Q: What does HSE06 give for Pb7S5SeTe (Cm, monoclinic)?
A: The calculated width of the largest electronic gap close to E_F is 0.846 eV and the calculated highest occupied to lowest unoccupied eigenvalue gap is 0.846 eV.

Task: estimate the HSE06 result for CaSnO3 (R-3).
Answer: calculated width of the largest electronic gap close to E_F 4.822 eV and calculated highest occupied to lowest unoccupied eigenvalue gap 4.822 eV
Measurements on it find a band gap of 4.4 eV (powder, optical absorption).

Q: What does HSE06+D3 give for S substituting for F (site 1 of 3) in MgAu2F8 (C2/m) (1 in 24)?
A: The calculated width of the largest electronic gap close to E_F is 2.113 eV, the calculated highest occupied to lowest unoccupied eigenvalue gap is 2.113 eV, the total spin moment m_s of the cell is 1 μB and the largest single-site spin moment (m_max) is 0.566 μB.

Q: What does HSE06 give for the point defect Se_Br (5-fold site) in CsBeBr3 (C2/m, monoclinic) (1 of 24 replaced)?
A: The calculated width of the largest electronic gap close to E_F is 3.064 eV, the calculated highest occupied to lowest unoccupied eigenvalue gap is 1.769 eV, the total spin moment m_s of the cell is 1 μB and the largest single-site spin moment (m_max) is 0.446 μB.

Task: estimate the r2SCAN-L result for Sn2Sb2Se5 (P-3m1, trigonal) (remark: doubtful: the k-points may have missed a band edge, or a crossing of bands).
Answer: calculated width of the largest electronic gap close to E_F 0.322 eV and calculated highest occupied to lowest unoccupied eigenvalue gap 0.322 eV

Task: estimate the PBE0 result for B-V2O5.
Answer: calculated width of the largest electronic gap close to E_F 3.539 eV and calculated highest occupied to lowest unoccupied eigenvalue gap 3.539 eV
When V2O5 (orthorhombic alpha-V2O5, Pmmn) is measured, the optical gap is 2.47 eV (powder, UV-Vis absorption).

Q: What does PBEsol+D3(BJ) give for Ga3Al5As8 (Pm)?
A: The calculated width of the largest electronic gap close to E_F is 1.259 eV and the calculated highest occupied to lowest unoccupied eigenvalue gap is 1.259 eV.

Task: estimate the HSE06 result for Li2TlI3 (P-4m2, tetragonal).
Answer: calculated width of the largest electronic gap close to E_F 3.747 eV and calculated highest occupied to lowest unoccupied eigenvalue gap 3.747 eV

Q: What does r2SCAN give for the point defect F_O in CdGeTeO6 (P312, trigonal) (1 of 18 replaced)?
A: The calculated width of the largest electronic gap close to E_F is 1.857 eV and the calculated highest occupied to lowest unoccupied eigenvalue gap is 0.000 eV.

Task: estimate the LDA result for the point defect Ge_O (site 3 of 3) in In2Si2O7 (C2/m, monoclinic) (1 of 28 replaced).
Answer: calculated width of the largest electronic gap close to E_F 0.976 eV and calculated highest occupied to lowest unoccupied eigenvalue gap 0.976 eV

Q: What does r2SCAN+D3(BJ) give for Zn2GeTe4 (I-42m, tetragonal)?
A: The calculated width of the largest electronic gap close to E_F is 0.746 eV and the calculated highest occupied to lowest unoccupied eigenvalue gap is 0.746 eV.

Q: What does sX-LDA give for the neutral point defect V_Se in a sheet of BiSeBr (simulation box of 36 atoms)?
A: The calculated width of the largest electronic gap close to E_F is 1.149 eV and the calculated highest occupied to lowest unoccupied eigenvalue gap is 1.149 eV.

Task: estimate the HSE06 result for Pt substituting for Mo in 2H-MoSe2 (P63/mmc) (1 in 8).
Answer: calculated width of the largest electronic gap close to E_F 0.558 eV and calculated highest occupied to lowest unoccupied eigenvalue gap 0.558 eV
When undoped MoSe2 (P63/mmc) is measured, the band gap is 1.1 eV (indirect).

Task: estimate the HSE06 result for Ca substituting for Rb (next to 3 Cu, 4 K, 4 Rb and 3 Sb) in Rb3K2CuSb2 (R-3m) (1 in 12).
Answer: calculated width of the largest electronic gap close to E_F 0.808 eV, total spin moment m_s of the cell 1 μB and largest single-site spin moment (m_max) 0.037 μB

Task: estimate the RS-DDH result for the neutral point defect V_O (site 3 of 5) in MgSn2O5 (Cmc21, orthorhombic) (simulation box of 32 atoms).
Answer: calculated width of the largest electronic gap close to E_F 3.182 eV and calculated highest occupied to lowest unoccupied eigenvalue gap 3.182 eV

Task: estimate the B3LYP result for C substituting for P (site 1 of 3) in Ga6Al2N5P3 (Pm) (1 in 6) (remark: doubtful: the cell isn't fully relaxed).
Answer: calculated width of the largest electronic gap close to E_F 0.394 eV, calculated highest occupied to lowest unoccupied eigenvalue gap 0.000 eV, total spin moment m_s of the cell 0.250 μB and largest single-site spin moment (m_max) 0.106 μB

Q: What does PBEsol give for Ga2AlBN4 (P-42m, tetragonal)?
A: The calculated width of the largest electronic gap close to E_F is 2.874 eV and the calculated highest occupied to lowest unoccupied eigenvalue gap is 2.874 eV.

Task: estimate the LDA result for Cd2Zn5S7 (R3m, rhombohedral).
Answer: calculated width of the largest electronic gap close to E_F 1.384 eV and calculated highest occupied to lowest unoccupied eigenvalue gap 1.384 eV

Task: estimate the WC result for LiLa2AuO2Se2 (P-4m2, tetragonal).
Answer: calculated width of the largest electronic gap close to E_F 1.338 eV and calculated highest occupied to lowest unoccupied eigenvalue gap 1.338 eV

Q: What does HSE06 give for a neutral As interstitial in GaAl3As4 (Cm) (32-atom cell)?
A: The calculated width of the largest electronic gap close to E_F is 0.680 eV, the calculated highest occupied to lowest unoccupied eigenvalue gap is 0.680 eV, the total spin moment m_s of the cell is 1 μB and the largest single-site spin moment (m_max) is 0.319 μB.
Experimentally, undoped Ga0.25Al0.75As (alloy, F-43m) has a band gap of 2.0 eV (300 K, indirect, Schottky barrier photoresponse).

Q: What does RS-DDH give for the point defect Sb_S (next to 3 Cd and 1 Hg) in Cd5HgS2Se4 (P3, trigonal) (16.7% Sb-doped) (remark: doubtful: the k-mesh, or the interpolation on it, may be too coarse)?
A: The calculated width of the largest electronic gap close to E_F is 0.523 eV and the calculated highest occupied to lowest unoccupied eigenvalue gap is 0.523 eV.

Q: What does LDA give for Sb substituting for Se (site 2 of 3) in Zn6S2Se3Te (Cm) (1 in 9)?
A: The calculated width of the largest electronic gap close to E_F is 0.737 eV and the calculated highest occupied to lowest unoccupied eigenvalue gap is 0.000 eV.

Q: What does r2SCAN+rVV10 give for BeP2 (C2/c, monoclinic)?
A: The calculated width of the largest electronic gap close to E_F is 1.026 eV and the calculated highest occupied to lowest unoccupied eigenvalue gap is 1.026 eV.

Q: What does LDA give for the point defect Rh_Ti in TiO2-II (Pbcn, orthorhombic) (1 of 8 replaced) (remark: doubtful)?
A: The calculated width of the largest electronic gap close to E_F is 1.156 eV.
When TiO2 (Pbcn) is measured, the band gap is 3.18 eV (powder, nanostructure, valence-loss EELS and UV-VIS diffuse reflectance).

Q: What does HSE12s give for MgB2C2 (Pnnm, orthorhombic)?
A: The calculated width of the largest electronic gap close to E_F is 2.313 eV and the calculated highest occupied to lowest unoccupied eigenvalue gap is 2.313 eV.

Q: What does HSE06 give for Y3O4Cl (Cmcm, orthorhombic)?
A: The calculated width of the largest electronic gap close to E_F is 5.749 eV and the calculated highest occupied to lowest unoccupied eigenvalue gap is 5.749 eV.

Q: What does DD-RSH-CAM give for the neutral point defect V_Br (next to 8 Br, 2 La, 1 Na and 1 Sr) in NaSrLaBr6 (P3, trigonal) (simulation box of 27 atoms)?
A: The calculated width of the largest electronic gap close to E_F is 3.983 eV, the total spin moment m_s of the cell is 1 μB and the largest single-site spin moment (m_max) is 0.188 μB.

Task: estimate the HSE06 result for the point defect P_N in Th2NAsO (P3m1, trigonal) (1 of 6 replaced).
Answer: calculated width of the largest electronic gap close to E_F 1.712 eV and calculated highest occupied to lowest unoccupied eigenvalue gap 1.712 eV

Task: estimate the LC-ωPBE result for Ga3Al4P6As (Cm).
Answer: calculated width of the largest electronic gap close to E_F 6.490 eV and calculated highest occupied to lowest unoccupied eigenvalue gap 6.490 eV

Q: What does vdW-DF3-opt2 give for S substituting for P (next to 4 In) in In2Al3P5 (I-4m2) (1 in 25)?
A: The calculated width of the largest electronic gap close to E_F is 1.475 eV and the calculated highest occupied to lowest unoccupied eigenvalue gap is 0.000 eV.

Q: What does PBE0 give for Cd4SSe3 (P3m1, trigonal)?
A: The calculated width of the largest electronic gap close to E_F is 2.221 eV and the calculated highest occupied to lowest unoccupied eigenvalue gap is 2.221 eV.

Task: estimate the LDA result for Pb substituting for Al in WAlO4 (C2/m) (1 in 6) (remark: doubtful).
Answer: calculated width of the largest electronic gap close to E_F 0.598 eV